Calculated properties

CsGaTe2 in C2/c, -1% biaxial strain in the (010) plane by PET-MAD-S 1.6 (machine-learned potential) → mean atomic volume 39.5 A^3/atom; vs experiment: unstrained CsGaTe2 (C2/c): volume 38.40 Å³/atom (diffraction)
CdZnS2 in P-4m2 by RPBE → mean atomic volume 24.2 A^3/atom